First-principles data

monoclinic GeSi2O6 in C2, +0.75% biaxial strain in the (001) plane by rigid-ion Morse (force field) → volume 13.9 Å³ per atom
cubic cesium lead bromide in Pm-3m, on the lattice of CsPbI3 by PBE+D3 → calculated band gap 2.14 eV
tetragonal lanthanum oxychloride in P4/nmm, +3% biaxial strain in the (001) plane, other dimensions held by PBE → energy relative to the unstrained cell 17.38 meV/atom, mean in-plane stress, positive in tension 4.547 GPa
tetragonal GaAlSb2 in P-4m2 by PBE → calculated smallest direct gap 0.546 eV
rhombohedral PbSnSeTe in R3m, at 1 GPa by PBEsol → lattice constant a 4.352 Å, lattice constant c 21.30 Å, density 7.592 g/cm³, mean distance to the nearest neighbour 3.026 Å, shortest distance from Pb to its first shell of neighbours 3.056 Å, longest distance from Pb to its first shell of neighbours 3.173 Å
orthorhombic Sn2SiGeO8 in Immm, +3% biaxial strain in the (001) plane by LDA → calculated smallest direct gap 0.280 eV
hexagonal VAl in P-6m2 by PBEsol → lowest optical phonon at the zone centre (negative if imaginary) 202.8 cm⁻¹
TiNbCN in Cm by PET-MAD-S 1.6 (machine-learned potential) → shear modulus (Hill average) 154.7 GPa, Young's modulus (Hill average) 385.3 GPa, Poisson's ratio (Hill average) 0.246, longitudinal speed of sound in a polycrystal 8.339 km/s, transverse speed of sound in a polycrystal 4.841 km/s, elastic Debye temperature 730.5 K [experimental value: TiNbCN (alloy, Fm-3m): Young's modulus = 460 GPa (sound velocity), Poisson's ratio = 0.22 (sound velocity)]
tetragonal NiCuAl in I-4m2 by EAM (force field) (remark: doubtful) → volume 15.5 Å³ per atom
tetragonal Mg2CdZnO4 in P4/mmm, P4mm order with 57% unlike pairs by MACE-MPA-0 (machine-learned potential) → volume 11.0 Å³ per atom
In3GaSe4 in P3m1, +0.5% biaxial strain in the (0001) plane by rev-vdW-DF2 → lattice constant a 4.003 Å, lattice constant c 16.68 Å, density 5.235 g/cm³, mean distance to the nearest neighbour 2.632 Å, shortest distance from In to its first shell of neighbours 2.638 Å, longest distance from In to its first shell of neighbours 2.802 Å
cubic Cs2AgLaCl6 in Fm-3m by PBE0@PBE → calculated band gap 6.04 eV
1T-zirconium diselenide in P-3m1 by GW (G0W0@LDA) → calculated band gap 0.58 eV [experimental value: band gap = 1.1 eV (1T)]
Cd3CTe in Pmmm by RPBE → density of states within about 0.2 eV of the Fermi level 0.267 states/eV per atom
tetragonal TiNbRu4Al2 in P4/mmm by PBEsol → bulk modulus 239 GPa
KScZr2O6 in Amm2, on the lattice of KScTi2O6 by r2SCAN → hole mass (harmonic mean over directions) 1.586 m_e
PdNi in P-3m1 by r2SCAN → net moment 0.55 μB per atom
monoclinic ZnSCl in P21/m by LDA (remark: doubtful: it includes the strain energy of another functional's geometry) → energy of formation -0.82 eV per atom
rhombohedral BaSrOS in R3m by PBE → static permittivity 24.0
monoclinic NiMnV2O7 in C2 by LDA → net moment 0.59 μB per atom
Sc5In2N7 in I4/mmm by PET-OMat-S (machine-learned potential) → bulk modulus 181 GPa
SnZnO2 in P3m1 by r2SCAN → mean electron mass 0.48 electron masses
V2MnSi in Fm-3m by PET-OMat-S (machine-learned potential) → volume 12.5 Å³ per atom
Sn2GeSi in R3m by LAK → density of states within about 0.2 eV of the Fermi level 0.134 states/eV per atom